Computed values

## bcc iron (Im-3m, #229)
DFT-LDA results
magnetization M: 2.1 μB/atom
lab value: saturation moment per atom 2.2 μB (bcc, 0 K)

## bismuth selenochloride (BiSeCl) (Pnma, #62), (001) slab, 11.7 Å film
DFT (PBE) results
CBM depth below vacuum: 4.4 eV

## (001)-oriented Ti<sub>2</sub>NbN<sub>3</sub> surface (I4/mmm, #139), 6.4 Å film
DFT (PBE) results
density of states N(E) averaged over approximately E<sub>F</sub> ± 0.2 eV: 0.340 states/eV per atom

## GaAl<sub>2</sub>B<sub>2</sub>N<sub>5</sub> (Cm, #8)
rSCAN results
remark: doubtful: it includes the strain energy of another functional's geometry
ΔH<sub>f</sub>: -1.1 eV/atom

## (100)-oriented SiGe surface (Pmna, #53), 4.0 Å film, hydrogen-capped
DFT (PBE) results
CBM depth below vacuum: 3.0 eV

## alpha-Bi<sub>2</sub>SeO<sub>5</sub> (Aem2, #39), neutral O<sub>i</sub> defect, 32-atom cell, from the pure elements
MACE-MPA-0+D3(BJ) (machine-learned potential) results
E<sub>f</sub>: -0.6 eV

## Ti2WAl9 (P4/mmm), Si substituting for Al (site 3 of 4), 1 in 18
DFT (PBEsol) results
density of states N(E) averaged over approximately E<sub>F</sub> ± 0.4 eV: 0.611 states/eV per atom

## ScZnAlO4 (R3m), (11-20) surface, 4.8 Å film
DFT (PBEsol) results
γ<sub>surf</sub>: 1.4 J/m2

## hcp In (P63/mmc), (0001) surface, 13.2 Å film
PET-OMat-S (machine-learned potential) results
γ<sub>surf</sub>: 0.3 J/m2
lab value: In (I4/mmm): mean surface energy 0.674 J/m² (high temperature, near melting point)

## (100)-oriented Pt<sub>2</sub>Ge<sub>3</sub> surface (Pnma, #62), 8.2 Å film
DFT (PBEsol) results
γ<sub>surf</sub>: 1.9 J/m2

## indium nitride (InN), neutral V<sub>In</sub> defect, 36-atom cell
DFT (PBE) results
average nearest-neighbor outward relaxation at the defect site: 0.248 Å
greatest distance moved by any host atom: 0.311 Å

## SnGeSe2, sheet
rSCAN results
remark: doubtful
ionization energy: 4.7 eV

## B1 strontium oxide
DFT (PBEsol) results
calculated minimum direct energy gap: 3.319 eV
lab value: smallest direct gap 5.79 eV (at X, at an unstated temperature, by optical measurements, on a single crystal)

## Cd<sub>2</sub>YBiO<sub>4</sub>Br<sub>2</sub> (Pm, #6)
DFT (PBE) results
calculated widest band gap in the vicinity of the Fermi level: 2.861 eV
calculated energy of the lowest unoccupied state relative to the highest occupied state: 2.861 eV

## iron oxychloride (FeOCl) (Pmmn, #59), ultrathin sheet, 2 layers
optB88-vdW results
remark: not the ground state
work function φ: 6.7 eV

## Ta<sub>2</sub>NbC<sub>3</sub> (C2/m, #12), Ti<sub>Nb</sub> defect, 1 in 5
PW91 results
remark: doubtful: it includes the strain energy of another functional's geometry
substitutional energy: -1.0 eV

## (111)-oriented gamma′-Co<sub>3</sub>Al surface, 4.1 Å film
RPBE results
magnetization M: 1.1 μB/atom

## Pd (Fm-3m), neutral N interstitial, 27-atom cell, from the pure elements
MACE-MPA-0 (machine-learned potential) results
E<sub>f</sub>: 1.4 eV

## O'3-NaNiO2 (C2/m), (100) surface, 10.0 Å film
DFT (PBEsol) results
maximum atom-resolved spin moment: 0.691 μB

## Ge<sub>9</sub>Si (R3m, #160), As<sub>Ge</sub> defect (site 4 of 9), 1 in 36
DFT-LDA results
a-axis lattice constant: 3.978 Å
c lattice constant: 48.34 Å
⟨d<sub>NN</sub>⟩ (dopant site, 4-fold coordination): 2.470 Å
relative change in mean atomic volume: 0.895 %

## In<sub>2</sub>GaSbAs<sub>2</sub> (P3m1, #156), neutral As<sub>Ga</sub> defect, 24-atom cell, from the pure elements
PBE+D3(BJ) results
remark: doubtful
E<sub>f</sub>: 1.4 eV

## ferrous chloride (FeCl<sub>2</sub>) (P4<sub>2</sub>/mnm, #136), (100) slab, 5.9 Å film
DFT (PBE) results
remark: not the ground state
work function φ: 5.6 eV

## PbGeBr<sub>2</sub>I<sub>2</sub> (P2/m, #10)
GLLB-SC results
remark: doubtful
electron effective mass m*: 0.58 m0

## alpha-cristobalite SiO2 (P41212), (001) surface, 8.8 Å film
r2SCAN meta-GGA results
remark: doubtful: it includes the strain energy of another functional's geometry
γ<sub>surf</sub>: 2.2 J/m2
lab value: SiO2 (amorphous): mean surface energy 0.26 J/m² (296 K, total surface energy (enthalpy), heat of solution)

## (001)-oriented GeSiO<sub>4</sub> surface (P-42<sub>1</sub>m, #113), 16.7 Å film
PBE+D3 results
calculated minimum direct energy gap: 0.826 eV

## (010)-oriented YScInN<sub>3</sub> surface (Imm2, #44), 9.5 Å film
r2SCAN meta-GGA results
mean distance to the closest neighbouring atom: 2.276 Å
vertical distance between the film's topmost and bottommost nuclei: 7.124 Å
minimum nearest-neighbour distance: 2.207 Å

## GaAlSb<sub>2</sub> (Cm, #8)
DFT (PBE) results
lowest zone-centre optic mode frequency (negative when imaginary): 52.94 cm⁻¹

## NiTi<sub>2</sub> (Fm-3m, #225), neutral Ti<sub>Ni</sub> defect, 24-atom cell
DFT (PBEsol) results
density of states N(E) averaged over approximately E<sub>F</sub> ± 0.4 eV: 1.561 states/eV per atom

## ScAg2Al (Fm-3m), (110) surface, 6.9 Å film
DFT (PBEsol) results
density of states N(E) averaged over approximately E<sub>F</sub> ± 0.2 eV: 0.528 states/eV per atom

## In<sub>6</sub>P<sub>4</sub>SbAs (Cm, #8)
PET-MAD-S 1.6+D3(BJ) (machine-learned potential) results
ΔH<sub>f</sub>: -0.3 eV/atom

## lithium aluminum hydride (LiAlH<sub>4</sub>) (P-43m, #215), (110) slab, 5.7 Å film
r2SCAN meta-GGA results
CBM depth below vacuum: 2.3 eV

## lithium antimonide (Li<sub>3</sub>Sb) (Pm-3m, #221), neutral V<sub>Li</sub> defect (site 1 of 2), 32-atom cell, Li-rich
revTPSS results
remark: doubtful: it includes the strain energy of another functional's geometry
E<sub>f</sub>: 1.3 eV